Calculated properties

Ce3ThO8 [Cmmm]; r²SCAN; magnetic moment per atom 0.00 μ_B/atom
BCl₄I₂W [Pmm2]; r2SCAN+D4; magnetic moment per atom 0.00 μ_B/atom
Pd₃Zr [R3̄m]; r²SCAN; volume 16.0 Å³ per atom; vs observed: Pd3Zr (P63/mmc): volume 15.74 Å³/atom (diffraction)
Gd4BiO4Cl [Cmmm]; r2SCAN+rVV10; mass density 8.09 g/cm3; decomposition energy ΔEd (compound minus competing phases) -17 meV/atom; E_coh 6.40 eV/atom
BaF₄Sn [P4/nmm]; r²SCAN; volume 17.4 Å³ per atom
FePO4·H2O [C2/c]; r2SCAN+U+rVV10; volume 9.6 Å³ per atom
Gd₃Hg₂Na₃O₈ [C2/m]; r²SCAN; mass density 7.29 g/cm3; decomposition energy ΔEd (compound minus competing phases) 18 meV/atom; E_coh 4.76 eV/atom
Mg3Co5Ni4B6 [P2]; r²SCAN; mass density 6.25 g/cm3; decomposition energy ΔEd (compound minus competing phases) 10 meV/atom; E_coh 4.98 eV/atom; DOS at the Fermi level 0.27 per eV per atom
Rb2Ca(CO3)2 [R-3m]; r²SCAN; shear elastic modulus 22 GPa; E 56 GPa
BaCdO₂ [Pnma]; an optimally tuned hybrid (PBE-based); tuned fraction of short-range exact exchange 21.9 %; quadratic spread of the Wannier function used to tune the functional 1.72 Å²
4H-MnO₃Sr; GGA-PBE; magnetic moment per atom 0.00 μ_B/atom
Na2Sn2Sb [P-1]; r²SCAN; magnetic moment per atom 0.00 μ_B/atom
Ba2PbSn2S5 [P-1]; r2SCAN+rVV10; volume 27.6 Å³ per atom
Be3P2 [Ia-3], compare: elements; RPBE; bandgap computed using the RPBE functional 1.01 eV
CrB-type ScSi [Cmcm], no spin; GGA-PBE; mass density 3.34 g/cm3; E_coh 5.18 eV/atom; DOS at the Fermi level 0.53 per eV per atom; vs observed: ScSi (CrB type, Cmcm): density 3.36 g/cm³
MgNiRuB2 [F222]; GGA-PBE; computed band gap 0.00 eV
BeGa₂Ir₂Nb₂ [P4̄m2]; GGA-PBE; E_form -0.43 eV/atom
F₆HgNbRb [F4̄3m]; DD-r2SCANH with spin-orbit coupling; DD-r2SCANH minimum direct gap minus fundamental gap 0.06 eV
Ba₃Lu₂O₆ [R3̄c]; GGA-PBEsol; mass density 7.68 g/cm3
scheelite-type AgTcO4 [I41/a]; r2SCAN+rVV10; shear elastic modulus 17 GPa; E 47 GPa
AlAuHf [Pnma]; r²SCAN; mass density 12.39 g/cm3; E_coh 5.05 eV/atom; DOS at the Fermi level 0.42 per eV per atom
AcSbTe [Pnma]; r²SCAN (remark: the crystal is unstable); energy change ΔE on giving off solid Te 1.37 eV/atom
SrAcTi2O6 [Fm-3m]; r2SCAN+U; magnetic moment per atom 0.10 μ_B/atom
Br₃Lu [P6₃/mmc]; HSE; computed band gap 4.52 eV
B₄CTi₃ [P6₃/mmc]; r²SCAN; volume 8.9 Å³ per atom
CrF₅NbO [P1]; HSE; computed minimum direct energy gap 1.97 eV
Cl₃CrK [Pnma]; r2SCAN+U; volume 24.7 Å³ per atom
Mo₃RaSb₃ [P6₃/m]; r²SCAN; E_form -0.33 eV/atom
Rb2C14(CO3) [P-6]; r2SCAN+rVV10; magnetic moment per atom 0.00 μ_B/atom
F₂Fe [Pbcn]; GGA-PBE; volume 12.0 Å³ per atom; vs observed: F2Fe (P42/mnm): volume 12.16 Å³/atom (diffraction)
Cl₄SrZn [I4₁/a]; r2SCAN+rVV10; computed minimum direct energy gap 5.21 eV
B₂O₇Sr₂Zn₂ [P312]; r2SCAN+rVV10; mass density 4.22 g/cm3; E_coh 5.63 eV/atom